Computed values

With strained cells' stresses (r2SCAN+U), we obtain for GeWO4 (P213) (temperature: 600, bands: hse06, carriers: holes, doping: 19) a longitudinal modulus, as AMSET was given it of 31 GPa.

With r2SCAN, we obtain for LaHS (P-6m2) (carriers: holes, per-atom: 0.1) a superconducting temperature with 0.1 holes per atom in r2SCAN of 23.4 K, a superconducting temperature by anisotropic theory with 0.1 holes per atom in r2SCAN of 25.7 K, an electron-phonon coupling λ with 0.1 holes per atom in r2SCAN of 1.47 and a logarithmic mean energy of the phonons that couple with 0.1 holes per atom in r2SCAN of 16.9 meV.

With r2SCAN+U, we obtain for BaCu6O4 (P21/c) a shear modulus of 12 GPa and a Young's modulus of 35 GPa.

With r2SCAN, we obtain for TiMoRe2 (I4/mmm) a volume of 15.1 Å³/atom.

Calculations on Ti3Ru2OsP3 (Cm) with r2SCAN+rVV10 (remark: the magnetic order is undecided) yield a net moment of 0.00 μB/atom.

With r2SCAN, we obtain for Sc4SbSeBr4 (P-3m1) a net moment of 0.00 μB/atom.

With r2SCAN, we obtain for TiNi4H (P4/mmm) a shear modulus of 99 GPa and a Young's modulus of 258 GPa.

Calculations on MgTa3B8 (P6/mmm) (spin-orbit: if heavy) with the Boltzmann equation for a metal (on r2SCAN's electron-phonon coupling, with PBEsol's spin-orbit correction) yield a phonon-limited resistivity at 300 K of 17.38 μΩ cm, a phonon-limited resistivity at 300 K along the best direction in r2SCAN, with any correction for spin-orbit coupling of 14.82 μΩ cm, a ratio of the highest to the lowest resistivity by direction in r2SCAN, with any correction for spin-orbit coupling of 1.28, a mean free path of electrons at 300 K in r2SCAN, with any correction for spin-orbit coupling of 9.4 nm, a Drude lifetime of the electrons at 300 K in r2SCAN, with any correction for spin-orbit coupling of 11.8 fs and a resistivity at 300 K of a square wire 8 nm wide in r2SCAN, with any correction for spin-orbit coupling of 29.7 μΩ cm.

With r2SCAN, we obtain for the BaLaTi2O5N (1-11) surface (P1) a surface energy of 1.26 J/m2.

With r2SCAN+rVV10, we obtain for Ca2Ta2O6F (Fd-3m) a largest atomic moment of 0.16 μB, a magnetisation of 0.08 T, a size of the spin polarisation at Fermi level of 68 % and a lead of parallel spins over the best other order of 13 meV per magnetic atom.

With r2SCAN, we obtain for SbAsS3 (Cmc21) an electronic permittivity by r2SCAN of 10.94.

Calculations on PbInSeI (R3m) with r2SCAN+rVV10 yield a lattice thermal conductivity in its best direction at 300 K by the Boltzmann equation in r2SCAN of 0.81 W/(m K).

Calculations on Ge2SeS (P21/m) with r2SCAN+D4 yield an energy of formation of -0.25 eV/atom.

Calculations on Li2MgSe2 (R3m) (bands: hse06, direction: fastest, kelvin: 300, field: 100, length: 50, deformation: 0.5) with ensemble Monte Carlo (on r2SCAN's valleys corrected by HSE06, with an input set by hand) (remark: with an input chosen by hand) yield a drift velocity of electrons at 100 kV/cm of 0.96 10⁷ cm/s, a mean energy of electrons at 100 kV/cm of 0.081 eV, a mean velocity of electrons over their first 50 nm at 100 kV/cm of 0.92 10⁷ cm/s and an electron mobility along the field by Monte Carlo of 130 cm²/(V s).

With HSE06, we obtain for GeSiSe3 (C2/m) a calculated least direct gap of 1.57 eV.

Calculations on Sn3TeSe2 (Pnma) (temperature: 600, carriers: electrons, doping: 19) with strained cells' stresses (r2SCAN+rVV10) yield a longitudinal modulus, as AMSET was given it of 50 GPa.

Calculations on GdSiBO5 (P31) with r2SCAN yield a bulk modulus of 168 GPa.

With r2SCAN, we obtain for Zn2Ge5N8 (Pmn21) a bulk modulus of 168 GPa.

With r2SCAN, we obtain for Sr4La4Al6WSiO24 (R3) a volume of 11.0 Å³/atom.

With r2SCAN+D4, we obtain for the α-zirconium (10-12) surface (P63/mmc) a work function of 3.42 eV. Experimentally, Zr (α, P63/mmc) has a work function of 4.05 eV.

Calculations on Pb2ZrTiO6 (I4mm) with r2SCAN yield an electronic permittivity by r2SCAN of 6.02. Experimentally, PbZr0.5Ti0.5O3 (perovskite, P4mm) has an electronic permittivity of 5.64 (film, spectroscopic ellipsometry).

With r2SCAN, we obtain for Ba9Pb16Zr6Ti2O25Se2S14 (Fmm2) an energy of formation of -2.27 eV/atom.

Calculations on Ag2InGaTe2Se2 (Pc) with AMSET without the carriers' screening of phonons (r2SCAN's bands fitted to HSE06's, with spin-orbit coupling) yield a share of polar phonons in the pure crystal's scattering of holes at 900 K of 93 %, a ratio of the best axis's peak power factor with holes at 900 K by AMSET to the worst axis's at that doping of 1.7, a peak power factor with holes at 900 K by AMSET along the best axis of 11.6 μW/(cm K²), a conductivity with 10¹⁹ holes per cm³ at 900 K by AMSET of 14 S/cm and a mobility with 10¹⁹ holes per cm³ at 900 K by AMSET of 9 cm²/(V s).

With r2SCAN+rVV10, we obtain for chalcopyrite MgSnSb2 (temperature: 300) a lattice thermal conductivity along c at 300 K by the Boltzmann equation in r2SCAN of 8.03 W/(m K).